Zr₃Ge₃N₈ [R3], O-on-N substitution (next to 3 Ge), site fraction 1/16 by PBE -> substitution energy -1.57 eV
ordered Cd₀.₅Zn₀.₅Te [R3m] by PBE -> volume 32.5 Å³ per atom
Sr₃SeTe₂ [P6̄m2] by HSE03 -> calculated widest gap near the Fermi level 2.512 eV, calculated gap between filled and empty levels 2.512 eV
ordered Ta₀.₅Nb₀.₅C [P6̄m2] by MACE-MPA-0 (machine-learned potential) (remark: without LO-TO splitting) -> highest zone-center phonon frequency 554 cm⁻¹
ZrSnSe4, sheet by PBE -> lattice constant a 3.783 Å, lattice constant b 6.781 Å, height between the outermost atoms 3.200 Å
SnSi3 [R3m], (11-20) surface, 8.1 Å film, hydrogen-capped by HSE06 -> electron affinity 3.27 eV
Ba₂P [R3̄m], (101̄1) slab, 7.8 Å thick film by PBEsol -> surface energy 0.39 J/m²
antimony trisulfide (Sb₂S₃), free-standing 2D crystal by HSE06@PBE -> electron affinity 3.90 eV
NiFe [R3̄m], (112̄0) slab, 4.9 Å thick film by PBEsol -> surface energy 2.62 J/m²
hexagonal sodium bismuthide [P6₃/mmc] by LDA -> formation energy -0.42 eV per atom [experimental value: formation enthalpy -190.5 kJ/mol]
FeTaSe4 [Cm], sheet, 1 layer by PBE+D3(BJ) -> formation energy -0.46 eV per atom
alpha-quartz silica [P3₁21], (0001) slab, 7.4 Å thick film by PBE0@PBE -> calculated smallest direct gap 6.209 eV [experimental value: bulk SiO2 (P42/mnm): optical gap 8.75 eV (single crystal, 290 K, optical absorption threshold)]
LaYTa₂O₈ [C2] by PBEsol (remark: doubtful) -> calculated band gap 3.91 eV
MoPt2-type VPt2 [Immm], (010) surface, 3.8 Å film by PBE -> surface energy 2.51 J/m²
rock-salt barium sulfide [Fm3̄m] by r2SCAN -> volume 33.4 Å³ per atom [experimental value: volume 32.58 Å³/atom (diffraction)]
MgCd₂ZnS₄ [Pm], neutral S self-interstitial, biaxially strained by -1.2% in (001) (hexagonal {10-10}), supercell of 32 atoms, referenced to the elemental phases by PET-OMat-S+D3(BJ) (machine-learned potential) -> formation energy 0.79 eV
TaWS₄ [P6̄m2], As-on-S substitution (next to 3 Ta), site fraction 1/16 by PBE+D3(BJ) -> lattice constant a 3.219 Å, lattice constant c 12.14 Å, mean distance from the doped site to its 3 nearest neighbours 2.638 Å, change in volume per atom 0.403 %
1H-CaAlSi by PBEsol -> density of states within about 0.2 eV of the Fermi level 0.352 states/eV per atom, mean Fermi velocity 6.528 10⁵ m/s
rock-salt scandium nitride, (110) slab, 4.7 Å thick film by PBEsol -> work function 3.35 eV
MnFe₅ [P2/m], (100) slab, 7.2 Å thick film by MACE-MPA-0 (machine-learned potential) -> surface energy 2.92 J/m²
Mg₃Zn₂CdTe₆ [P31m], (101̄0) slab, 6.7 Å thick film by PBEsol -> ionization potential 5.67 eV
TaWMoS₆ [Cm], free-standing 2D crystal, 2 monolayers by rVV10 -> work function 5.90 eV
Na3BN2 [P21/c], neutral Na vacancy (11-fold site), 24-atom cell by PBE -> largest spin moment on one atom 0.106 μB
TaRu₃ [Pm3̄m], (111) slab, 4.5 Å thick film by r2SCAN -> work function 4.70 eV